| compound | symmetry | system | theory | remark | volume [Å³/atom] | measured |
|---|---|---|---|---|---|---|
| Ga3PAs2 | P3m1 | - | GFN1-xTB (tight binding) | - | 23.5 | - |
| TiWO5 | Amm2 | -1.2% biaxial strain in the (001) plane | PET-OMat-S (machine-learned potential) | - | 13.2 | - |
| GaAl2PAs2 | P3m1 | -1.5% uniaxial strain along [0001] | GGA-PBE | - | 22.4 | - |
| MgNb2O6 (magnesium niobate) | P21212 | - | SevenNet-0+D3(BJ) (machine-learned potential) | - | 11.6 | MgNb2O6 (Pbcn): volume = 11.31 Å³/atom (diffraction) |
| TaSbO5 | Pm | +2.4% uniaxial strain along [010] | GGA-PBE | - | 14.4 | - |
| Ti2CN | P-3m1 | - | GFN1-xTB (tight binding) | - | 9.5 | - |
| In5GaN6 | P3m1 | - | GGA-PBE | - | 15.4 | - |
| Al4P2AsSb | P-42m | -2.4% uniaxial strain along [110] | PBE+D3 | - | 23.3 | - |
| CuVSSe | Pmm2 | -1% biaxial strain in the (001) plane | PET-OMat-S (machine-learned potential) | - | 20.4 | - |
| BaSrCd4As4 | P-3m1 | at 1 GPa | PET-OMat-S+D3(BJ) (machine-learned potential) | - | 25.7 | - |
| NaCl-type scandium bismuthide | - | - | PET-OMAD-S (machine-learned potential) | - | 26.1 | - |
| K4Cl3Br | Pmmm | -1.2% biaxial strain in the (010) plane | PET-MAD-S 1.6 (machine-learned potential) | - | 27.6 | - |
| LaAlGe (lanthanum aluminum germanide) | I41md | - | SevenNet-l3i5 (machine-learned potential) | - | 23.7 | volume = 23.23 Å³/atom (diffraction) |
| B20 MnSi | P213 | +1% biaxial strain in the (001) plane | GGA-PBEsol | - | 11.3 | unstrained MnSi (P213): volume = 11.82 Å³/atom (diffraction) |
| Ge6SSe2Te3 | C2/m | - | DFT-LDA | - | 22.7 | - |
| LaRu2Ge2 | I4/mmm | +1% biaxial strain in the (110) plane | GGA-PBE | - | 19.6 | - |
| HfZr2N3 | Immm | - | r2SCAN meta-GGA | - | 11.9 | - |
| Cu3CoSb2 | P4mm | - | GGA-PBE | doubtful | 15.8 | - |
| LiZr2NiIn | Cmmm | -0.5% biaxial strain in the (001) plane | MACE-MPA-0 (machine-learned potential) | - | 18.6 | - |
| Ti (titanium) | P6/mmm | - | MEAM (force field) | - | 17.7 | Ti (P63/mmc): volume = 17.64 Å³/atom (diffraction) |
| PdNi3 | Pmmm | - | EAM (force field) | - | 12.0 | - |
| ZrSnO4 | Cmmm | - | AM05 | - | 12.6 | - |
| HgZnSe2 | P3m1 | +2.4% uniaxial strain along [1-100] | Stillinger-Weber (force field) | - | 25.5 | - |
| SnBr4 (tin tetrabromide) | P-43m | - | DFT-LDA | - | 31.9 | SnBr4 (P21/c): volume = 38.96 Å³/atom (diffraction) |